First-principles data

Bi$_{2}$Se$_{2}$S [P3m1, No. 156] by r2SCAN+D4 => volumetric mass density 7.02 g/cm^3, energy relative to competing phases 25 meV/atom
Li$_{2}$AgAsSe$_{4}$ [I-42m, No. 121] by hybrid DFT (HSE06) => computed energy gap 1.78 eV
LiYCu$_{2}$O$_{4}$ [I4$_{1}$/a, No. 88] by DFT (r2SCAN) => atomic volume 10.7 A^3/atom
AgReF$_{6}$ [R-3, No. 148] by DFT (r2SCAN) => volumetric mass density 5.48 g/cm^3, energy relative to competing phases -19 meV/atom, crystal binding energy relative to isolated atoms 4.04 eV atom⁻¹
NaAgSe [P6$_{3}$mc, No. 186] by DFT (r2SCAN) => formation energy from the elements -0.67 eV atom⁻¹
LuTeF$_{7}$ [P-1, No. 2] by r2SCAN+D4 => formation energy from the elements -3.14 eV atom⁻¹
LiO$_{2}$ [I4/mmm, No. 139] by r2SCAN+rVV10 => atomic volume 9.7 A^3/atom [measured: LiO2 (Fm-3m): volume = 8.59 Å³/atom (diffraction)]
C6H4NBr2Cl [Pnma] by r2SCAN+D4 => formation energy from the elements -0.01 eV atom⁻¹
FePd [Pmmm, No. 47], double counting: fixed, kelvin: 600 by PBEsol+DMFT at 600 K with a fixed double counting => magnetic-ion character at the poorer band edge in DMFT, set to 0 if gapless or if a wide band determines the gap 0.0 %
Zn$_{2}$GaPN$_{4}$ [I-4, No. 82] by r2SCANh => atomic volume 10.5 A^3/atom
Sc$_{2}$Zr$_{2}$CuP$_{4}$ [P-6m2, No. 187] by DFT (r2SCAN) => magnetic moment 0.00 Bohr magnetons per atom
KNaSO$_{4}$ [I-4, No. 82] by DFT (r2SCAN) => magnetic moment 0.00 Bohr magnetons per atom
Cs2Zn3TeS3 [Pna21] by HSEsol => computed energy gap 3.34 eV
NaCrTiO4 [P21/m] by DFT (r2SCAN) => atomic volume 12.0 A^3/atom
Zr$_{2}$W$_{3}$B$_{14}$ [P-6m2, No. 187] by DFT (r2SCAN) => formation energy from the elements -0.46 eV atom⁻¹
InPaO$_{4}$ [C2/c, No. 15] by a fit to the RPA's screening (on r2SCAN's bands) => inverse screening radius 1.44 Å⁻¹